compound; symmetry; system; theory; V/N [Å³/atom]; measured
tetragonal AlNi2Se2; No. 139; -; WC; 16.7; -
W3SiC4; P-43m; -; GGA-PBEsol; 12.1; -
rhombohedral TiBaO3; No. 160; +1.2% biaxial strain in the (0001) plane; vdW-DF-cx; 13.1; unstrained TiBaO3 (R3m): volume = 12.83 Å³/atom (diffraction)
wurtzite ZnS; P63mc; -2% biaxial strain in the (0001) plane; GGA-PBE; 19.6; unstrained ZnS (P63mc): volume = 19.81 Å³/atom (diffraction)
cubic ZnSe; -; -; PET-OMat-S (machine-learned potential); 23.6; volume = 22.55 Å³/atom (diffraction)
wurtzite GaAs; P63mc; -; GFN1-xTB (tight binding); 24.1; GaAs (F-43m): volume = 22.59 Å³/atom (diffraction)
tetragonal ordered Cd0.5Hg0.5S0.5Te0.5; No. 123; at 4.5 GPa; r²SCAN; 23.2; -
monoclinic NiPtSi2; No. 6; -; MACE-MPA-0 (machine-learned potential); 13.8; -
CaSc2Si2; P4mm; -; GGA-PBE; 29.9; -
trigonal ordered Ga0.5Al0.5N; No. 156; +1% biaxial strain in the (0001) plane; PET-OMAD-S+D3(BJ) (machine-learned potential); 10.9; -
B1 LiBr; -; at 15 GPa; PET-OMAD-S (machine-learned potential); 15.0; LiBr (Fm-3m) at ambient pressure: volume = 20.81 Å³/atom (diffraction)
trigonal ZrTi2CN2; No. 156; -1% uniaxial strain along [1-100]; GGA-PBEsol; 10.3; -